r2SCAN run on Li4Fe4N5 in I-4m2 finished: largest atomic moment = 3.16 μB, magnetisation = 0.00 T, size of the spin polarisation at Fermi level = 0.0 %
r²SCAN+rVV10 run on Rb3NiO2 in P42/mnm (remark: the magnetic order is undecided) finished: largest atomic moment = 0.82 μB, magnetisation = 0.08 T, lead of parallel spins over the best other order = 0.0 meV per magnetic atom
r2SCAN run on FeCoAl in P-3m1 finished: largest atomic moment = 2.91 μB, magnetisation = 1.19 T, size of the spin polarisation at Fermi level = 41 %, lead of parallel spins over the best other order = 6 meV per magnetic atom
r²SCAN+U run on orthorhombic Bi1 Fe2 La1 O6 in #44 finished: largest atomic moment = 3.92 μB, magnetisation = 0.00 T, lead of parallel spins over the best other order = -228.7 meV per magnetic atom
PBE run on L10 Ni2FeGa in #139 finished: largest atomic moment = 2.66 μB, magnetisation = 0.82 T, size of the spin polarisation at Fermi level = 42 %, lead of parallel spins over the best other order = 71 meV per magnetic atom [measured: Ni2FeGa (orthorhombic martensite): saturation moment per atom 0.792 μB (5 K)]
r2SCAN run on La2CrRuO6 in P21/c finished: largest atomic moment = 2.36 μB, magnetisation = 0.00 T, lead of parallel spins over the best other order = -2.3 meV per magnetic atom
r²SCAN+rVV10 run on tetragonal Cl4 La2 Mn1 O2 in #115 finished: largest atomic moment = 4.26 μB, magnetisation = 0.00 T, lead of parallel spins over the best other order = -63 meV per magnetic atom
r²SCAN+U+rVV10 run on FeOsCl8 in P2 finished: largest atomic moment = 3.88 μB, magnetisation = 0.00 T, lead of parallel spins over the best other order = -32 meV per magnetic atom
r²SCAN+U run on FeI2 in C2/m finished: largest atomic moment = 3.65 μB, magnetisation = 0.00 T, lead of parallel spins over the best other order = -1 meV per magnetic atom [measured: FeI2 (P-3m1): ordered moment 3.7 μB (for Fe)]
HSEsol run on orthorhombic Cs2 Pt1 Sb2 in #63 finished: largest atomic moment = 0.09 μB, magnetisation = 0.04 T
r2SCAN run on spinel MnO2 finished: largest atomic moment = 2.50 μB, magnetisation = 0.00 T, lead of parallel spins over the best other order = -8 meV per magnetic atom [measured: MnO2 (P42/mnm): ordered moment 2.34 μB (for Mn)]
r²SCAN+rVV10 run on cubic Br8 Li6 Pd1 in #225 finished: largest atomic moment = 1.14 μB, magnetisation = 0.00 T, lead of parallel spins over the best other order = -31 meV per magnetic atom
r²SCAN+U run on NaTl2CrO4 in Imm2 finished: largest atomic moment = 0.79 μB, magnetisation = 0.07 T, lead of parallel spins over the best other order = 0.0 meV per magnetic atom
r2SCAN run on tetragonal Ca1 K1 O4 Os1 in #129 finished: largest atomic moment = 1.07 μB, magnetisation = 0.00 T, lead of parallel spins over the best other order = -152 meV per magnetic atom
r2SCAN run on hexagonal Co3 Cu2 La1 in #191 finished: largest atomic moment = 1.72 μB, magnetisation = 0.00 T, size of the spin polarisation at Fermi level = 0.0 %, lead of parallel spins over the best other order = -43.1 meV per magnetic atom
r2SCAN run on Hg2PuF8 in C2 (remark: the magnetic order is undecided) finished: largest atomic moment = 3.50 μB, magnetisation = 0.28 T, lead of parallel spins over the best other order = 0.0 meV per magnetic atom